Calculated properties

ordered Mg$_{0.2}$Zn$_{0.8}$O (space group R$\bar{3}$m, No. 166) by DFT (r2SCAN) -> calculated lowest direct band-gap energy E$_{dir}$ 2.045 eV [measured: Mg0.2Zn0.8O (alloy, Fm-3m): smallest direct gap = 4.73 eV (film, abstract says band gap)]
PbF$_4$ (space group I4/mmm, No. 139), on the lattice of SnF4 by PBE0 -> calculated lowest direct band-gap energy E$_{dir}$ 4.784 eV
NaCs$_5$Se$_3$ (space group P$\bar{6}$2m, No. 189), on the lattice of Rb5NaSe3 by vdW-DF-cx -> calculated lowest direct band-gap energy E$_{dir}$ 1.397 eV
WMoO6 (space group Pmm2), +1.12% shear strain between [010] and [100] by HSE06@PBE -> calculated lowest direct band-gap energy E$_{dir}$ 2.217 eV
PtZrS$_4$ (space group P2/m, No. 10), +3% uniaxial strain along [010] by WC -> calculated lowest direct band-gap energy E$_{dir}$ 0.774 eV
YCl$_3$ (space group P6$_3$/m, No. 176) by rev-vdW-DF2 -> calculated lowest direct band-gap energy E$_{dir}$ 4.022 eV
wurtzite AlSb by revPBE -> calculated lowest direct band-gap energy E$_{dir}$ 1.084 eV [measured: AlSb (F-43m): smallest direct gap = 2.22 eV]
Co3InSnS2 (space group R-3m), +2.25% shear strain between [11-20] and [0001] by DFT (PBE) -> calculated lowest direct band-gap energy E$_{dir}$ 0.345 eV
MgGeN$_2$ (space group P3m1, No. 156) by PW91+SOC -> calculated lowest direct band-gap energy E$_{dir}$ 0.233 eV [measured: MgGeN2 (Pna21): band gap = 4.28 eV (film, optical transmittance)]
LiCa3MgB3N6 (space group R-3m) by DFT (r2SCAN) -> calculated lowest direct band-gap energy E$_{dir}$ 3.215 eV
WMo3S6Se2 (space group Cm), +1.5% biaxial strain in the (100) plane by PBE+D3(BJ) -> calculated lowest direct band-gap energy E$_{dir}$ 1.303 eV
BN (space group P-6m2) by rev-vdW-DF2 -> calculated lowest direct band-gap energy E$_{dir}$ 4.409 eV [measured: BN (hexagonal (layered), P63/mmc): smallest direct gap = 6.42 eV (film, 300 K, photocurrent excitation spectroscopy)]